Calculated properties

* MnP-type platinum silicide (010) surface, 3.6 Å film: GGA-PBEsol density of states within about 0.4 eV of the Fermi energy 0.555 states/eV per atom
* S4TaW (P-6m2, #187), Cr dopant on a Ta site (Cr_Ta), 1 in 4: r2SCAN+rVV10 density of states within about 0.4 eV of the Fermi energy 0.318 states/eV per atom
* TaW2MoP4 (Pmm2): r²SCAN density of states within about 0.4 eV of the Fermi energy 0.381 states/eV per atom
* B2Ir5Mg2Ni (P4/mbm, #127): r2SCAN+rVV10 density of states within about 0.4 eV of the Fermi energy 0.528 states/eV per atom
* SnPt3S2Se6 (P3m1), P substituting for Se (site 6 of 6), 1 in 24: DFT-LDA density of states within about 0.4 eV of the Fermi energy 0.179 states/eV per atom
* CsO6RbSb2 (Fm-3m, #225), Sn dopant on a Sb site (Sn_Sb), 25% Sn: r2SCAN+rVV10 density of states within about 0.4 eV of the Fermi energy 0.312 states/eV per atom
* C15 Au2Bi, Ge dopant on a Bi site (Ge_Bi), 1 in 8: GGA-PBEsol (remark: doubtful) density of states within about 0.4 eV of the Fermi energy 0.236 states/eV per atom
* sudburyite (PdSb) (P63/mmc), Cd substituting for Sb, 1 in 16: GGA-PBE density of states within about 0.4 eV of the Fermi energy 0.461 states/eV per atom
* Ta3WGe4Si4 (Cm): DFT-LDA density of states within about 0.4 eV of the Fermi energy 0.258 states/eV per atom
* Cd3CuTh8 (P422, #89): GGA-PBEsol density of states within about 0.4 eV of the Fermi energy 1.219 states/eV per atom
* Al5N2P2As (R3m): AM05 density of states within about 0.4 eV of the Fermi energy 0.070 states/eV per atom
* P4TlY3 (Pm-3m, #221), neutral missing P atom (v_P) (next to 6 Y), 32-atom cell: GGA-PBEsol density of states within about 0.4 eV of the Fermi energy 0.331 states/eV per atom
* LaPb2Sn (P4/mmm, #123): PBE+D3(BJ) (remark: doubtful) density of states within about 0.4 eV of the Fermi energy 0.567 states/eV per atom
* ReS3SeSn (P3m1, #156), Ta dopant on a Sn site (Ta_Sn), 1 in 4: vdW-DF-cx density of states within about 0.4 eV of the Fermi energy 0.466 states/eV per atom
* niobium dioxide (C2/m, #12): DFT-LDA density of states within about 0.4 eV of the Fermi energy 0.306 states/eV per atom
* Ga2PSb (R3m), neutral P-on-Ga antisite (next to 1 P and 3 Sb), 28-atom cell: GGA-PBE density of states within about 0.4 eV of the Fermi energy 0.157 states/eV per atom
* CdI2-type platinum diselenide, neutral Se-on-Pt antisite defect (Se_Pt), under -1.5% of biaxial strain in the (0001) plane, 27-atom cell: DFT-LDA density of states within about 0.4 eV of the Fermi energy 0.267 states/eV per atom
* Ga4Sb3As (P-43m): GGA-PBEsol density of states within about 0.4 eV of the Fermi energy 0.040 states/eV per atom, polycrystalline shear modulus in the Voigt-Reuss-Hill approximation 32.63 GPa, isotropic Young's modulus in the Voigt–Reuss–Hill (VRH) scheme 81.69 GPa, energy of mixing ΔE_mix (reference states: GaAs and GaSb, both in space group F-43m) 21.79 meV atom⁻¹, Poisson's ratio (Voigt–Reuss–Hill average) 0.252, H_V (empirical estimate) 4.927 GPa
* delta-molybdenum mononitride (P63mc, #186), neutral missing N atom (v_N) (site 2 of 2), 32-atom cell: GGA-PBEsol density of states within about 0.4 eV of the Fermi energy 0.427 states/eV per atom
* Pt2SSe2Te (Pm, #6), Bi dopant on a Se site (Bi_Se) (site 1 of 2), 12.5% Bi: DFT-LDA density of states within about 0.4 eV of the Fermi energy 0.285 states/eV per atom
* In3PSb2 (P3m1, #156), Hg dopant on an In site (Hg_In) (next to 4 Sb), 1 in 12: GGA-PBEsol density of states within about 0.4 eV of the Fermi energy 0.142 states/eV per atom
* gold (Fm-3m, #225): GGA-PBEsol density of states within about 0.4 eV of the Fermi energy 0.304 states/eV per atom, polycrystalline shear modulus in the Voigt-Reuss-Hill approximation 24.27 GPa, isotropic Young's modulus in the Voigt–Reuss–Hill (VRH) scheme 69.59 GPa, stiffness matrix element C11 193.7 GPa, stiffness matrix element C12 166.0 GPa, stiffness matrix element C44 35.31 GPa [measured: shear modulus = 28 GPa (hard), Young's modulus = 80 GPa (fcc, 293 K), C11 = 192.44 GPa (single crystal, 296.5 K), C12 = 163.1 GPa (single crystal, 300 K, adiabatic), C44 = 42.4 GPa (cubic, single crystal, 298 K, adiabatic)]
* ordered Ta0.5Nb0.5C (P4/mmm, #123), Ti dopant on a Ta site (Ti_Ta), 12.5% Ti: BLYP density of states within about 0.4 eV of the Fermi energy 0.346 states/eV per atom
* MnBi (P63/mmc): GGA-PBEsol density of states within about 0.4 eV of the Fermi energy 0.669 states/eV per atom, spin polarization P close to the Fermi level -17.54 %, max. atomic spin moment m_s 3.217 μ_B [measured: ordered moment = 3.9 μB (for Mn, at 5 K, by neutron diffraction, on a single crystal)]